Simulation summary

HSE06 gives a neutral H interstitial in CuO in I4/m (32-atom cell, O-rich) (remark: doubtful: it includes the strain energy of another functional's geometry) a formation energy of -0.57 eV. PBEsol predicts that a cesium dopant on a barium site in double perovskite EuBa$_2$SbO$_6$ (sublattice concentration 1/8) has a unit-cell edge length a of 8.472 Å, a mean dopant-site bond length (CN = 12) of 3.106 Å and a relative variation of the volume per atom of -0.189 %. r²SCAN+D3(BJ) gives the (100) surface of NaCuF3 in Pnma (8.3 Å film) an E$_{vac}$ − E$_{VBM}$ of 6.82 eV. r²SCAN+SOC predicts that a sheet of WReS3Se has a near-Fermi-level density of states (DOS, window half-width ≈ 0.4 eV) of 0.386 states/eV per atom. r2SCAN predicts that the (100) Bi$_2$SnAu surface in No. 59 (slab thickness = 5.9 Å) (remark: doubtful) has a near-Fermi-level density of states (DOS, window half-width ≈ 0.2 eV) of 0.486 states/eV per atom. r2SCAN predicts that In substituting for Ir in IrCoGe4 in P4/mmm (1 in 4) has a near-Fermi-level density of states (DOS, window half-width ≈ 0.4 eV) of 0.364 states/eV per atom. optB88-vdW predicts that Al$_3$MgPd$_4$ in No. 229 has a near-Fermi-level density of states (DOS, window half-width ≈ 0.4 eV) of 0.335 states/eV per atom. PBEsol+DMFT predicts that the (110) Al$_4$Mn surface in No. 87 (slab thickness = 8.8 Å) has a long-time d-shell moment in the paramagnet (maximum over sites) of 1.996 μB and a largest equal-time local magnetic moment of any d shell of 2.590 μB. HSE06 predicts that neutral nitrogen in an interstitial position in VTi$_2$Ta$_3$C$_6$ in No. 2 (24-atom supercell, elemental reference states) (remark: doubtful: it includes the strain energy of another functional's geometry) has a formation energy of 4.36 eV. LDA predicts that a neutral vacancy on the iridium sublattice (next to 8 Al and 2 Pt) in Al$_8$CuPtIr$_2$ in No. 89 (24-atom supercell, elemental reference states) (remark: doubtful: it includes the strain energy of another functional's geometry) has a formation energy of 2.11 eV. BEEF-vdW predicts that an arsenic dopant on a carbon site in MgCN$_2$ (magnesium carbodiimide) in No. 166 (sublattice concentration 1/8) has a total spin magnetic moment of the cell of 0.999 μB and a maximum atom-resolved spin moment of 0.225 μB. rVV10 predicts that TlCdF2Cl in P4mm has a bulk modulus B$_0$ of 42 GPa. r2SCAN gives neutral nitrogen in an interstitial position in Al$_4$Co$_2$Ir in No. 166 (28-atom supercell, elemental reference states) a formation energy of 0.60 eV. HSE06 gives the (110) AlAgAu$_2$ surface in No. 123 (slab thickness = 8.7 Å) (remark: doubtful: it includes the strain energy of another functional's geometry) a surface formation energy of 0.90 J m-2. HSE06 gives Pb3Zr2TiO9 in Cm a computed width of the largest electronic gap close to E$_F$ of 3.785 eV and a computed energy gap between occupied and unoccupied states of 3.785 eV. PBEsol predicts that Bi$_4$CaSrLi$_8$ in No. 10 has a bulk modulus B$_0$ of 29 GPa. optB88-vdW predicts that a neutral vacancy on the copper sublattice (next to 4 Cu and 8 Pt) in SnCu$_3$Pt$_4$ in No. 139 (32-atom simulation cell) has a near-Fermi-level density of states (DOS, window half-width ≈ 0.4 eV) of 0.399 states/eV per atom. HSE06 predicts that neutral yttrium on the indium site in In$_6$Y$_2$La in No. 191 (27-atom simulation cell) has a near-Fermi-level density of states (DOS, window half-width ≈ 0.4 eV) of 0.355 states/eV per atom. LDA predicts that the (100) InCd$_2$NaS$_4$ surface in No. 121 (slab thickness = 15.1 Å) (remark: doubtful: it includes the strain energy of another functional's geometry) has a surface formation energy of 0.67 J m-2. r²SCAN+rVV10 predicts that CrLiRb$_2$Br$_6$ in No. 164 has a maximum atom-resolved spin moment of 2.945 μB. r2SCAN gives an indium dopant on a palladium site (4-fold site) in Pd$_3$PtSr$_2$Si$_4$ in No. 21 (sublattice concentration 1/9) a unit-cell edge length a of 6.050 Å, a unit cell dimension b of 6.061 Å, a lattice parameter c of 10.23 Å, a mean dopant-site bond length (CN = 4) of 2.646 Å and a relative variation of the volume per atom of 1.399 %. r²SCAN+rVV10 gives Ir$_2$HfSc in No. 123 (remark: doubtful) a near-Fermi-level density of states (DOS, window half-width ≈ 0.4 eV) of 0.448 states/eV per atom. r2SCAN predicts that LiO$_2$ (lithium superoxide) in No. 61 has a mean atomic volume of 9.3 Å^3/atom. When LiO2 (Fm-3m) is measured, the volume is 8.59 Å³/atom (diffraction). r²SCAN+SOC gives neutral indium on the tin site (site 2 of 3) in Sn$_4$Rh$_3$InSr$_2$ in No. 115 (30-atom simulation cell) a near-Fermi-level density of states (DOS, window half-width ≈ 0.4 eV) of 0.583 states/eV per atom. r2SCAN predicts that neutral vanadium on the manganese site in Mn$_4$VZr in No. 216 (24-atom simulation cell) (remark: doubtful) has a near-Fermi-level density of states (DOS, window half-width ≈ 0.4 eV) of 0.829 states/eV per atom, a near-E$_F$ spin polarization of 21.58 %, a total spin magnetic moment of the cell of 17.21 μB and a maximum atom-resolved spin moment of 1.993 μB. r²SCAN+rVV10 predicts that a chlorine dopant on a selenium site (site 5 of 5) in W$_3$NbSe$_5$Te$_3$ in No. 1 (sublattice concentration 1/10) has a unit-cell edge length a of 3.414 Å, a unit cell dimension b of 5.919 Å, a lattice parameter c of 13.90 Å, a mean dopant-site bond length (CN = 3) of 2.527 Å and a relative variation of the volume per atom of -0.665 %. HISS predicts that a slab cut parallel to the (100) plane of NiCo$_2$Ta (t ≈ 9 Å, outermost Co atoms replaced with Ru) has a computed band-gap energy of 0.00 eV. PBEsol predicts that a germanium dopant on an arsenic site (site 1 of 2) in AgBa$_8$As$_5$ in No. 82 (doped with 20% germanium) has a total spin magnetic moment of the cell of 1 μB. PET-OMat-S (machine-learned potential) predicts that a neutral vacancy on the platinum sublattice (next to 2 Ge and 10 Pt) in Pt$_7$Ge in No. 225 (32-atom host supercell, Ge-rich regime) has a formation energy of 0.45 eV. r2SCAN predicts that MnPd3Zn4 in P4/mmm has a net magnetic moment μ of 0.46 μB/atom. LDA predicts that a (001)-oriented surface of clinocervantite (antimony dioxide) (slab thickness = 6.5 Å) (remark: doubtful: it includes the strain energy of another functional's geometry) has a surface formation energy of 1.78 J m-2. PBEsol+DMFT predicts that a sheet of PVS4 in C2/m (2 layers) has a long-time d-shell moment in the paramagnet (maximum over sites) of 1.522 μB and a largest equal-time local magnetic moment of any d shell of 2.212 μB.